Computed values

NiAlSn in F-43m, neutral Ni vacancy, 24-atom cell, from the pure elements | SCAN+rVV10 (remark: doubtful: it includes the strain energy of another functional's geometry) | E_f 1.76 eV
ordered PtSe₁.₄Te₀.₆ in P1, substitutional Sb impurity at the Te site (site 3 of 3), 1 of 6 replaced | r2SCAN+D3(BJ) | a-axis length 3.840 Å | cell length b 6.392 Å | lattice constant c 14.24 Å | average of the 3 shortest interatomic distances from the doping site 2.646 Å | relative change in volume per atom -0.795 %
Y₂ZrAs₃ in I4/mmm, (110) facet, 11.3 Å thick layer | r²SCAN | work function Φ 3.50 eV
Ca3Zn2Ge4 in C2/m, (010) surface, 8.4 Å film | WC (remark: doubtful: it includes the strain energy of another functional's geometry) | surface energy σ 0.99 J/m2
iron monoaluminide (FeAl) in Pm3̄m | HSE06 | density of states within about 0.4 eV of the Fermi energy 0.757 states/eV per atom | spin polarization around the Fermi energy -83.55 % | maximum local spin moment 0.993 μ_B [experiment: ordered moment 0 μB (for Fe)]
Ra₂PdO₃ in Immm | GGA-PBEsol | lowest Γ-point phonon frequency excluding acoustic modes (imaginary reported as negative) -49.83 1/cm
orthorhombic BaCu₂S₂, (001) facet, 5.1 Å thick layer | GGA-PBEsol | electron affinity 3.17 eV
Ba₃RaTe₄ in Pm3̄m | HSE06 | Debye temperature ΘD from the average sound velocity 167.3 K
Ta₂CN in Cmc2₁, (110) facet, 12.4 Å thick layer | r²SCAN | surface energy σ 2.90 J/m2
Zr₂SO₃I₄ in P1 | HSE06+D3 | average O nearest-neighbor distance 1.537 Å
Nb₂Rh₉Zn in P4/mmm | HSEsol | density of states within about 0.4 eV of the Fermi energy 0.507 states/eV per atom
HfZrSSe3 in Cm | rVV10 | formation enthalpy -1.39 eV atom⁻¹
MgHg₂Te₃ in Imm2 | LDA (remark: doubtful: the gap is so narrow that the bands may be crossed or inverted) | calculated electronic band gap 0.11 eV
LaTaSi₃ in P6₃/mmc, (112̄0) facet, 6.2 Å thick layer | r²SCAN | mean nearest-neighbour distance 2.528 Å | extent of the slab's atomic coordinates along the surface normal 5.778 Å | shortest interatomic distance d_min 2.346 Å
Sc4Ru3Fe in I4/mmm, (100) surface, 8.9 Å film | GGA-PBEsol | work function Φ 4.09 eV
ScPtPdIn in F-43m, (110) surface, 9.2 Å film | HISS+SOC | calculated electronic band gap 0.00 eV
ZnInF₆ in R3̄ | SevenNet-0 (machine-learned potential) | lowest Γ-point phonon frequency excluding acoustic modes (imaginary reported as negative) 57.40 1/cm
La₂AlSi in Pmc2₁, (010) facet, 18.2 Å thick layer | HISS+SOC (remark: doubtful: it includes the strain energy of another functional's geometry) | surface energy σ 1.19 J/m2
molybdenum disilicide (MoSi₂) in Pnma, (001) facet, 16.7 Å thick layer | HSE06 | calculated electronic band gap 0.00 eV
CsFe₂Se₃ in Cmcm | GGA-PBEsol | a-axis length 9.637 Å | cell length b 11.49 Å | lattice constant c 5.289 Å | density ρ 5.459 g/cm³ | mean nearest-neighbour distance 2.453 Å | shortest interatomic distance d_min 2.227 Å [experiment: a = 9.843 Å (300 K, neutron powder diffraction, on the paper's own axes)]
manganese diboride (MnB₂) in C2/m | r2SCAN-L | density of states within about 0.4 eV of the Fermi energy 0.609 states/eV per atom
SrCuW2O8 in P-1 | r²SCAN | maximum local spin moment 0.682 μ_B
Co₄In₃Sn₄Pb in Amm2 | SevenNet-l3i5 (machine-learned potential) | bulk modulus K 87 GPa
AlGeTe₃ in P3̄1m | rVV10 (remark: without LO-TO splitting) | highest phonon wavenumber at q = 0 (without LO–TO splitting) 266 1/cm
TeAsI in P2₁/m | rVV10 | bulk modulus K 24 GPa
BiGaO₃ in P1̄, neutral Bi vacancy, periodic cell with 30 atoms | r²SCAN | average outward displacement of the defect's nearest neighbors 0.147 Å | greatest distance moved by any host atom 0.255 Å
YTaN₂ in P6₃/mmc, (112̄0) facet, 7.9 Å thick layer | GGA-PBEsol | density of states within about 0.2 eV of the Fermi energy 0.395 states/eV per atom
Sr3Tl6As4P2 in P-1 | GGA-PBEsol | mean atomic volume 28.6 Å³ per atom
YCoGe₂ in Cmcm, (001) facet, 6.1 Å thick layer | SOGGA | density of states within about 0.2 eV of the Fermi energy 0.675 states/eV per atom
Ba₂Sc₂Au₂TeSe₅ in Pm | HSE06 | formation enthalpy -1.52 eV atom⁻¹
chalcopyrite-type zinc tin phosphide, substitutional Ag impurity at the Zn site, 1 of 8 replaced | r2SCAN-L (remark: doubtful: it includes the strain energy of another functional's geometry) | energy of substitution 1.65 eV
Y2PdAu3Ga4 in C222, Pb substituting for Ga (site 2 of 3), 1 in 12 | r²SCAN | energy of substitution 1.12 eV